Calculated properties

With r²SCAN, we obtain for trigonal ordered AgIn<sub>0.5</sub>Ga<sub>0.5</sub>O<sub>2</sub> (P-3m1, #164) an elastic constant C<sub>33</sub> of 378.6 GPa, an elastic constant C<sub>44</sub> of 9.81 GPa and a ν<sub>VRH</sub> of 0.385.
With MS2, we obtain for VMo2Si2C5 (P3m1) a density of states within about 0.2 eV of the Fermi energy of 0.518 states/eV per atom.
Calculations on orthorhombic Pd<sub>4</sub>MnFe<sub>5</sub> (Cmmm, #65) with PBEsol yield a cell volume per atom of 13.0 Å^3/atom.
Calculations on hexagonal W<sub>3</sub>TaSe<sub>8</sub> (P-6m2, #187) (uniaxial strain ∥ [11-20]: +2%) with r²SCAN yield a density of states within about 0.4 eV of the Fermi energy of 0.201 states/eV per atom.
With LC-ωPBE, we obtain for trigonal Nb<sub>6</sub>Mg<sub>3</sub>O<sub>11</sub> (P-3m1, #164) (+1.5% biaxial strain in (10-10), no Poisson relaxation) a theoretical minimum direct band gap of 6.754 eV.
Calculations on ZnMoO4 (C2/c) with rVV10 (remark: without LO-TO splitting) yield a top zone-centre optical mode of 848 cm-1. Experiment gives ZnMoO4 (P2/c) a highest zone-centre phonon of 878 cm⁻¹ (powder, FT-Raman).
With MACE-MPA-0 (machine-learned potential), we obtain for tetragonal Sn<sub>5</sub>Pd<sub>4</sub>Co (P4/mmm, #123) a G<sub>H</sub> of 11.91 GPa, a Young's modulus (Voigt–Reuss–Hill average) of 34.22 GPa, an elastic constant C<sub>11</sub> of 122.4 GPa, an elastic constant C<sub>12</sub> of 75.53 GPa, an elastic constant C<sub>13</sub> of 75.93 GPa and an elastic constant C<sub>33</sub> of 110.0 GPa.
Calculations on hexagonal Al<sub>2</sub>CuPtTi<sub>2</sub> (P-6m2, #187) (uniaxial strain ∥ [1-100]: -2.4%) with HSE06 yield a cell volume per atom of 14.8 Å^3/atom.
With PBEsol, we obtain for rhombohedral ordered Ta<sub>0.25</sub>Nb<sub>0.75</sub>Fe<sub>2</sub> (R3m, #160) (spin-polarized, FM) a cell volume per atom of 12.5 Å^3/atom.
Calculations on triclinic Rh<sub>2</sub>FeS<sub>4</sub> (P-1, #2) (uniaxial strain ∥ [001]: -1%) with PBEsol+DMFT yield a highest long-lived on-site d-electron moment in the paramagnetic (PM) phase of 0.774 μB, a largest instantaneous d-shell magnetic moment of 1.735 μB and a quasiparticle mass renormalization of 1.826.
With WC, we obtain for rhombohedral Au<sub>4</sub>PdY (R3m, #160) (remark: doubtful: it includes the strain energy of another functional's geometry) a formation energy per atom of -0.54 eV atom⁻¹.
With mBEEF, we obtain for tetragonal Cu<sub>2</sub>Ag<sub>2</sub>O<sub>3</sub> (I4<sub>1</sub>/amd, #141) (remark: doubtful) a largest single-site spin moment (m<sub>max</sub>) of 0.631 μB.
With CHGNet 0.3.0+D3(BJ) (machine-learned potential), we obtain for hexagonal GaAlZn<sub>4</sub>O<sub>7</sub> (P6<sub>3</sub>/mmc, #194) ((0001) biaxial strain, ε = +1.5%) an E<sub>strained</sub> − E<sub>unstrained</sub> of 4.294 meV atom⁻¹ and a half-trace of the in-plane stress tensor (compression negative) of 3.795 GPa.
With TASK, we obtain for orthorhombic tin monoxide (Pmn2<sub>1</sub>, #31) ((100) biaxial strain, ε = -1%) a theoretical minimum direct band gap of 3.118 eV. Measurements on unstrained SnO (P4/nmm) find a smallest direct gap of 2.5 eV.
With r2SCAN+D3(BJ), we obtain for ZrSe3 (P21/m) (+3% biaxial strain in the (001) plane, other dimensions held) a median photon energy of the optical transitions of 4.411 eV, an E<sub>strained</sub> − E<sub>unstrained</sub> of 16.34 meV atom⁻¹ and a half-trace of the in-plane stress tensor (compression negative) of 3.482 GPa.
Calculations on trigonal Nb<sub>2</sub>Sn<sub>2</sub>PtS<sub>10</sub> (P-3m1, #164) with LDA (remark: doubtful: it includes the strain energy of another functional's geometry) yield a formation energy per atom of -0.90 eV atom⁻¹.
Calculations on triclinic C<sub>4</sub>H<sub>20</sub>Cl<sub>6</sub>Ir<sub>2</sub>O<sub>6</sub> (P-1, #2) (uniaxial strain ∥ [100]: -3%) with HSE12 yield a theoretical VBM–CBM gap of 4.21 eV.
With CAM-B3LYP, we obtain for tetragonal MnGe<sub>4</sub>S<sub>5</sub> (I4, #79) (antiferromagnetic order between adjacent (001) planes) a net spin moment of 0.00 Bohr magnetons per atom.
With PBEsol, we obtain for monoclinic Si<sub>4</sub>AsN<sub>3</sub>O<sub>2</sub> (Cc, #9) (P1 ordered phase, 31% dissimilar pairs) a formation energy per atom of -1.36 eV atom⁻¹.
Calculations on Ca5BiPO2 (Cm) with r²SCAN (remark: doubtful) yield an effective mass of electrons of 0.29 m_e.
With PBEsol, we obtain for hexagonal PbPd<sub>2</sub> (P6<sub>3</sub>/mmc, #194) a formation energy per atom of -0.23 eV atom⁻¹.
With PET-MAD-S 1.6+D3(BJ) (machine-learned potential), we obtain for orthorhombic Hg<sub>3</sub>BeSe<sub>2</sub>Te<sub>2</sub> (Cmm2, #35) a G<sub>H</sub> of 18.62 GPa, a Young's modulus (Voigt–Reuss–Hill average) of 49.65 GPa, a ν<sub>VRH</sub> of 0.333, a longitudinal wave velocity of the polycrystalline aggregate of 3.147 km/s, a polycrystalline transverse sound velocity of 1.575 km/s and a Debye temperature from elastic constants of 172.6 K.
With HSE06+D3(BJ), we obtain for trigonal antimony selenobromide (P3m1, #156) (P3m1 ordered phase, 38% dissimilar pairs) a theoretical VBM–CBM gap of 1.21 eV. When SbSeBr (SbSI type, Pnma) is measured, the band gap is 1.84 eV.
Calculations on rock-salt YN (Fm-3m) with TASK yield a theoretical minimum direct band gap of 1.481 eV. Experiment gives it a smallest direct gap of 1.45 eV (powder, optical absorption edge).